Calculated properties

crystal & space group & case & method & result & experiment \\
\hline
Ag$_{2}$ZnSiSe$_{4}$ & #7 & - & HSE06 & calculated band gap 2.08 eV & - \\
ScRh$_{2}$Sn$_{2}$ & #59 & - & G₀W₀@r2SCAN & lifetime of electrons at 2 eV by G0W0 11.3 fs; inelastic mean free path of electrons at 2 eV by G0W0 3.6 nm; inelastic mean free path of electrons at 5 eV by G0W0 1.1 nm; lifetime of holes at 2 eV by G0W0 8.2 fs; inelastic mean free path of holes at 2 eV by G0W0 1.5 nm & - \\
Pb7SeCl12 & R-3 & - & HSE06 & calculated least direct gap 3.36 eV; calculated band gap with spin-orbit coupling 2.82 eV & - \\
Sc$_{2}$IrGa & #225 & (311) facet & r²SCAN & work function 3.55 eV & - \\
LaGeH & #63 & - & Boltzmann equation in r2SCAN & share of the lattice thermal conductivity that is tunnelling between modes at 300 K by the Boltzmann equation in r2SCAN 0.67 %; mean width of the phonons, as a share of their frequency, at 300 K by the Boltzmann equation in r2SCAN 0.77 % & - \\
ThCr2Si2-type ScCo$_{2}$Si$_{2}$ & - & - & r²SCAN & formation energy -0.72 eV per atom & - \\
CuHg2Se3 & Imm2 & - & Meep, on r2SCAN & wire-grid extinction ratio at 365 nm 13.4 dB; wire-grid transmittance at 365 nm 68 % & - \\
vanadium antimonate & #52 & - & r²SCAN & electronic permittivity by r2SCAN 6.64 & - \\
LaNiSi$_{2}$ & #63 & - & phonons alone in r2SCAN, at 300 K & mean free path of electrons at 300 K 6.9 nm; phonon-limited resistivity at 300 K 23.59 μΩ cm & - \\
Ni$_{12}$Ga$_{3}$Sn & #123 & - & r²SCAN & density 9.35 g/cm³; energy above competing phases 8 meV/atom; cohesive energy 4.46 eV/atom; states at Fermi level 0.56 per eV per atom & - \\
Sn$_{2}$Te$_{3}$ & #166 & - & r2SCAN+rVV10 & ratio of the second-greatest to the greatest of the three principal plasma energies 1; share of sunlight that a flat surface absorbs 50 %; transmittance of daylight through a film 10 nm thick 36 %; plasmonic quality −ε1/ε2 at 1550 nm 0.88; reflectance at 1550 nm 76 %; contrast of the reflectance between polarisations at 1550 nm 10 points & - \\
Cu$_{3}$Zn & #187 & - & r²SCAN & volume 11.9 Å³ per atom & - \\
MnFeSiO4 & Pnma & - & r2SCAN+U & density 4.27 g/cm³; energy above competing phases 8 meV/atom & density 4.249 g/cm³ (olivine, 298 K, X-ray diffraction) \\
Cd4BeTe5 & I-4 & - & r2SCAN+rVV10 with the gap of HSE06, with independent particles & highest principal long-wave refractive index 2.70; energy of the single oscillator that stands for its dispersion 4.7 eV & - \\
GdWO4Br & P-1 & - & Meep, on r2SCAN+U with the gap of HSE06 & wire-grid extinction ratio at 248 nm 3.2 dB; wire-grid transmittance at 248 nm 89 % & - \\
C$_{5}$N$_{4}$ & #161 & - & r²SCAN & shear modulus 4 GPa; Young's modulus 7 GPa & - \\
Na$_{3}$Sr$_{3}$Cd & #44 & - & G₀W₀@r2SCAN & lifetime of electrons at 2 eV by G0W0 2.69 fs; inelastic mean free path of electrons at 2 eV by G0W0 1.0 nm; inelastic mean free path of electrons at 5 eV by G0W0 0.2 nm; lifetime of holes at 2 eV by G0W0 1.8 fs; inelastic mean free path of holes at 2 eV by G0W0 0.8 nm & - \\
Rb$_{2}$Te$_{3}$ & #62 & (011) facet & r²SCAN & ionization potential 3.73 eV & - \\
Mg2ZnSe2S & Cc & - & r²SCAN & formation energy -1.30 eV per atom & - \\
Ca$_{3}$UN$_{4}$ & #139 & - & r²SCAN & volume 14.7 Å³ per atom & - \\
sulvanite Cu$_{3}$VS$_{4}$ & - & - & r²SCAN & bulk modulus 47 GPa & - \\
Na$_{6}$WP$_{4}$ & #186 & - & r²SCAN & bulk modulus 32 GPa & - \\
TaW$_{2}$ & #69 & (111) facet & r2SCAN+rVV10 & work function 4.53 eV & - \\
CoZr$_{2}$Se$_{4}$ & #12 & - & r²SCAN & shear modulus 44 GPa; Young's modulus 109 GPa & - \\
Ca$_{3}$CoNb$_{2}$O$_{9}$ & #14 & - & r²SCAN & formation energy -2.96 eV per atom & - \\
CaTiGe$_{2}$O$_{6}$ & #14 & - & HSE06 & calculated band gap 3.29 eV & - \\
CaCdO2 & P4/mmm & - & r2SCANh & calculated least direct gap 2.70 eV; density 5.77 g/cm³; energy above competing phases 1 meV/atom & Cd0.5Ca0.5O (alloy, Fm-3m): optical gap 2.83 eV \\
beta-AuSe & C2/m & - & rev-vdW-DF2 & density 9.83 g/cm³; energy above competing phases -29 meV/atom; states at Fermi level 0.12 per eV per atom & - \\
ilmenite-type ZnGeO3 & R-3 & - & Boltzmann equation in the hybrid HSE06 & share of the lattice thermal conductivity that is tunnelling between modes at 300 K by the Boltzmann equation in HSE06 4.25 %; ratio of the best direction's lattice thermal conductivity to the worst's at 300 K by the Boltzmann equation in HSE06 1.60; lattice thermal conductivity in its worst direction at 300 K by the Boltzmann equation in HSE06 6.37 W/(m K); mean width of the phonons, as a share of their frequency, at 300 K by the Boltzmann equation in HSE06 1.85 %; mean lattice thermal conductivity at 300 K by the Boltzmann equation in HSE06 8.93 W/(m K); mean lattice thermal conductivity in HSE06 at 300 K in grains of 20 nm 3.8 W/(m K) & - \\
HgTeO$_{4}$ & #13 & - & HSEsol & electronic permittivity 3.86; lowest optical vibration at Γ 52 cm⁻¹; highest vibration at Γ, with the longitudinal shift 847 cm⁻¹ & - \\
CdAlSbS & #24 & - & HSE06 & net magnetic moment 0.00 μB per atom & - \\
dysprosium sesquioxide & #164 & - & PBE0 & formation energy -3.68 eV per atom & Dy2O3 (Ia-3): formation enthalpy -1863.1 kJ/mol (298 K) \\